LiBC (P63/mmc) (start: r²SCAN) was studied in G0W0@r2SCAN, where its least direct gap by G0W0 from r2SCAN equals 2.05 eV and its excess of the least direct gap over the band gap by G0W0 from r2SCAN equals 0.35 eV.
Within G0W0@r2SCAN, cubic perovskite barium stannate (start: r²SCAN) is found to have a least direct gap by G0W0 from r2SCAN of 3.43 eV and an excess of the least direct gap over the band gap by G0W0 from r2SCAN of 0.46 eV. In the lab, it shows a smallest direct gap of 3.57 eV (cubic perovskite, single crystal, 300 K, STEM-EELS).
Within G0W0@r2SCAN, AgAlTe2 (I-42d) (start: r²SCAN) is found to have a least direct gap by G0W0 from r2SCAN of 2.37 eV and an excess of the least direct gap over the band gap by G0W0 from r2SCAN of 0.00 eV. In the lab, AgAlTe2 (I-42d) shows a band gap of 2.2 eV (chalcopyrite).
tetragonal Al1 Na1 Se2 (I4/mcm) (start: r²SCAN) was studied in G0W0@r2SCAN, where its least direct gap by G0W0 from r2SCAN equals 4.30 eV and its excess of the least direct gap over the band gap by G0W0 from r2SCAN equals 0.30 eV.
Within G0W0@r2SCAN, chalcopyrite zinc silicon arsenide (start: r²SCAN) is found to have a least direct gap by G0W0 from r2SCAN of 1.91 eV and an excess of the least direct gap over the band gap by G0W0 from r2SCAN of 0.00 eV. Experimentally, it has a smallest direct gap of 2.13 eV (chalcopyrite, 300 K, A transition, pseudodirect material).
In2HfS3 (P21/m) (start: r²SCAN) was studied in G0W0@r2SCAN, where its least direct gap by G0W0 from r2SCAN equals 1.13 eV and its excess of the least direct gap over the band gap by G0W0 from r2SCAN equals 0.42 eV.
tetragonal Ge1 Hg1 Li2 O4 (I-42m) (start: r²SCAN) was studied in G0W0@r2SCAN, where its least direct gap by G0W0 from r2SCAN equals 3.71 eV and its excess of the least direct gap over the band gap by G0W0 from r2SCAN equals 0.50 eV.
In3AsTe6 (P-1) (start: r²SCAN) was studied in G0W0@r2SCAN, where its least direct gap by G0W0 from r2SCAN equals 1.03 eV and its excess of the least direct gap over the band gap by G0W0 from r2SCAN equals 0.20 eV.
double perovskite Ba2SmSbO6 (start: r²SCAN) was studied in G0W0@r2SCAN (remark: 4f levels left out), where its least direct gap by G0W0 from r2SCAN equals 6.45 eV and its excess of the least direct gap over the band gap by G0W0 from r2SCAN equals 0.00 eV.
Within G0W0@r2SCAN, monoclinic Ag2 Te3 Zr1 (C2/m) (start: r²SCAN) is found to have a least direct gap by G0W0 from r2SCAN of 1.04 eV and an excess of the least direct gap over the band gap by G0W0 from r2SCAN of 0.13 eV.
Within G0W0@r2SCAN, Ruddlesden-Popper barium orthostannate (I4/mmm) (start: r²SCAN) is found to have a least direct gap by G0W0 from r2SCAN of 5.18 eV and an excess of the least direct gap over the band gap by G0W0 from r2SCAN of 0.37 eV.
Li2CdI4 (I-42m) (start: r²SCAN) was studied in G0W0@r2SCAN, where its least direct gap by G0W0 from r2SCAN equals 5.02 eV and its excess of the least direct gap over the band gap by G0W0 from r2SCAN equals 0.00 eV.